First-principles data

1. ordered Sr0.5Ca0.5N in #12: r2SCAN volume 20 Å^3/atom
2. BaFe2O4 (barium monoferrite) in #7: r2SCAN+U volume 18 Å^3/atom [lab value: BaFe2O4 (Cmc21): volume = 15.47 Å³/atom (diffraction)]
3. V2Cs6Br5F7 in #38: r2SCAN+U volume 31 Å^3/atom
4. PtMo8Ti in #10, no spin: PBE volume 16 Å^3/atom
5. AgYbSb in #62: r2SCAN+rVV10 volume 24 Å^3/atom [lab value: volume = 24.57 Å³/atom (diffraction)]
6. TlNbO3 in Ima2: r2SCAN volume 15 Å^3/atom
7. ScP2 in #14: r2SCAN volume 17 Å^3/atom
8. Mg2SrAs2 in #164: r2SCAN volume 25 Å^3/atom
9. PH4Cl5 in #8: r2SCAN+D4 volume 22 Å^3/atom
10. RbCrH4 in P4/mmm: r2SCAN volume 13 Å^3/atom
11. Li3VO4 (lithium orthovanadate) in #121: r2SCANh volume 10 Å^3/atom [lab value: Li3VO4 (Pmn21): volume = 10.65 Å³/atom (diffraction)]
12. Tc2BiNaO6 in #146: HSE06 volume 12 Å^3/atom
13. Mn2Sr7O10 in #166: r2SCAN volume 16 Å^3/atom
14. PdMnAg2F6 in #123: r2SCAN+U volume 14 Å^3/atom
15. CuAsCl in #164: r2SCAN+rVV10 volume 21 Å^3/atom
16. Cs4AsI in Pmn21: r2SCAN+rVV10 volume 50 Å^3/atom
17. NiBa2H6 in #64: r2SCAN volume 14 Å^3/atom
18. Hg2P2Se6 in #15: r2SCAN+D4 volume 26 Å^3/atom [lab value: volume = 25.06 Å³/atom (diffraction)]
19. Al3Mg3N5 in #160: HSE06 volume 11 Å^3/atom
20. Mn2La2O3S2 in #139: r2SCAN volume 17 Å^3/atom
21. InLa2Se4Cl in #26: r2SCAN+rVV10 volume 26 Å^3/atom
22. TaLuSr2O6 in #148: r2SCAN volume 14 Å^3/atom
23. Co2Cu4K3S6 in #12: r2SCAN volume 19 Å^3/atom
24. lithium borohydride phase III: r2SCAN volume 8 Å^3/atom